DFT results

Q: What does GGA-PBEsol give for the monoclinic Cs2O6BrCl(010) surface [Cm, No. 8] (12.8 Å film)?
A: The calculated smallest direct gap is 4.182 eV.

Task: estimate the HSE06@PBE result for the 3C-silicon carbide(110) surface [F-43m, No. 216] (7.7 Å film, hydrogen-capped).
Answer: calculated smallest direct gap 3.145 eV
In experiments on bulk SiC (3C, F-43m), the smallest direct gap is 6.0 eV (298 K).

Task: estimate the PBE0@PBE result for a (0001) surface slab of silica (about 9 Å thick, with Se for the outermost O).
Answer: calculated smallest direct gap 4.295 eV

Task: estimate the LDA result for an atomically thin sheet of 2H-WSSe (3 layers).
Answer: calculated smallest direct gap 0.467 eV
Experiment gives WSSe (alloy, P63/mmc) an optical gap of 1.77 eV (1 layer, micro-photoluminescence peak).

Task: estimate the HSE06+D3(BJ) result for the B3 magnesium oxide(110) surface (11.4 Å film).
Answer: calculated smallest direct gap 4.641 eV
When bulk MgO (magnesia, Fm-3m) is measured, the band gap is 7.8 eV.

Q: What does r2SCAN+D3(BJ) give for trigonal BiSbI6 [P312, No. 149]?
A: The calculated smallest direct gap is 2.174 eV.

Q: What does HSE give for monoclinic ordered In0.5Ga0.5Te [Pm, No. 6]?
A: The calculated smallest direct gap is 0.786 eV.

Task: estimate the AM05 result for cubic indium phosphide [F-43m, No. 216].
Answer: calculated smallest direct gap 0.467 eV
In the lab, InP (F-43m) shows a band gap of 1.35 eV (300 K).